First-principles data

LDA gives lonsdaleite Si (ε_biax = +3% in the (0001) plane) a volume of 20.9 Å³/atom. In the lab, unstrained Si (Fd-3m) shows a volume of 20.02 Å³/atom (300 K, diffraction).

rSCAN gives InGaSSe [P-6m2] a theoretical band gap of 0.98 eV.

RPBE predicts that hcp Ag [P6_3/mmc, no. 194] has a lowest optical phonon at the zone centre (negative if imaginary) of 58.68 cm⁻¹.

PBE+D3(BJ) gives AlGa3In2Sb6 [P3m1, no. 156] (remark: doubtful: it includes the strain energy of another functional's geometry) a formation energy of -0.07 eV/atom.